First-principles data

Compound; Symmetry; Functional; V/N [Å^3/atom]; measured
PbTi2SnO6; P4/mmm; r²SCAN; 12.1; -
ErFe5Al7; Imm2; r²SCAN; 14.4; -
delafossite AgScO2; R-3m; r²SCAN; 13.8; -
Mg2In2S5; P-3m1; optB86b-vdW; 22.4; -
cubic BAs; F-43m, #216; r²SCAN; 13.7; volume 13.63 Å³/atom (diffraction)
NiRaO₂; Cmcm, #63; r2SCAN+U; 16.7; -
ZnCu₄Ni₃; P4mm, #99; r²SCAN; 11.2; -
Li2ZnSi; P63/mmc; r²SCAN; 15.6; Li2ZnSi (P-3m1): volume 16.06 Å³/atom (diffraction)
Nd₄B₄O₁₁F₂; C2/c, #15; r2SCAN+rVV10; 10.8; -
ordered Cd₀.₂Zn₀.₈O; I-4m2, #119; r²SCAN; 12.6; -
AlCdSbTe; Pca2₁, #29; r²SCAN; 32.0; -
Ti₄Fe₂ZnCaO₁₂; Immm, #71; r2SCAN+U; 10.4; -